{"formula": "Ni8LiCu3", "sg": "P-3m1", "xc": "HSE06 hybrid DFT", "magnetization M [μ_B/atom]": 0.47}
{"formula": "CdMgAsO4F", "sg": "C2/c", "xc": "r2SCAN meta-GGA", "calculated minimum vertical band gap [eV]": 3.325}
{"formula": "Y3ScO", "sg": "Pm-3m", "xc": "r2SCAN meta-GGA", "electronic density of states near the Fermi level (within about 0.2 eV) [states/eV per atom]": 1.239, "G_H [GPa]": 21.77, "aggregate Young's modulus Y (VRH) [GPa]": 58.96, "elastic stiffness constant C11 [GPa]": 74.53, "elastic stiffness constant C12 [GPa]": 64.00, "elastic stiffness constant C44 [GPa]": 50.09}
{"formula": "SrCuSF", "sg": "P4/nmm", "experiment": "volume = 16.94 Å³/atom (diffraction)", "xc": "BEEF-vdW", "atomic volume [Å³ per atom]": 17.7}
{"formula": "TiVC", "sg": "R-3m", "xc": "r2SCAN meta-GGA", "electronic density of states near the Fermi level (within about 0.2 eV) [states/eV per atom]": 0.712, "intraband plasma frequency ω_p (isotropic average) [eV]": 3.005, "unscreened plasma energy in the basal plane [eV]": 3.350, "Drude plasma frequency for light polarized along c [eV]": 2.157, "⟨ρλ⟩ (orientational average) [10⁻¹⁶ Ω m²]": 15.31, "basal-plane ρλ [10⁻¹⁶ Ω m²]": 12.81}
{"formula": "ScTiAl4", "sg": "F-43m", "xc": "PET-OMat-S (machine-learned potential)", "remark": "without LO-TO splitting", "highest Γ-point phonon frequency [cm-1]": 506}
{"formula": "ZrSc3In2Al2", "sg": "I4mm", "xc": "MS-B86bl", "enthalpy of formation [eV atom⁻¹]": -0.45}
{"formula": "Sr2CaZr3N6", "sg": "C2/m", "xc": "DFT (PBEsol)", "remark": "doubtful: the gap is so narrow that the bands may be inverted", "direction-averaged hole mass m_h (harmonic mean) [m_0]": 0.404}
{"formula": "In5PAs4", "sg": "I-4m2", "xc": "rev-vdW-DF2", "atomic volume [Å³ per atom]": 28.5}
{"formula": "Sr2AgAs", "sg": "Fm-3m", "xc": "MACE-MPA-0 (machine-learned potential)", "frequency of the lowest Γ-point optical mode (negative values denote imaginary frequencies) [cm-1]": 73.67}
{"formula": "FeSi", "sg": "Pm-3m", "case": "+2% biaxial strain in the (111) plane, other dimensions held", "xc": "r2SCAN meta-GGA", "remark": "doubtful", "Fermi velocity averaged over the Fermi surface [10⁵ m/s]": 1.550}
{"formula": "ordered Cs0.5Rb0.5LiTe", "sg": "P4mm", "case": "in the CsRbLi2Se2 lattice", "xc": "r²SCAN+D3(BJ)-ATM", "static relative permittivity": 6.7}
{"formula": "HfMnCuRh", "sg": "F-43m", "xc": "PET-OMat-S (machine-learned potential)", "G_H [GPa]": 23.77, "aggregate Young's modulus Y (VRH) [GPa]": 67.55, "elastic stiffness constant C11 [GPa]": 147.3, "elastic stiffness constant C12 [GPa]": 140.7, "elastic stiffness constant C44 [GPa]": 64.33, "Poisson's ratio (Voigt–Reuss–Hill average)": 0.421}
{"formula": "Cu3O", "sg": "P-31m", "xc": "PBEsol+U", "electronic density of states near the Fermi level (within about 0.4 eV) [states/eV per atom]": 0.212}
{"formula": "ordered Mg0.5Hg0.5Te", "sg": "P3m1", "case": "at a pressure of 3 GPa", "xc": "HSEsol", "calculated bandgap energy [eV]": 1.11}
{"formula": "VNb", "sg": "Fd-3m", "case": "on the lattice of TaNb", "xc": "AM05", "remark": "without LO-TO splitting", "highest Γ-point phonon frequency [cm-1]": 182}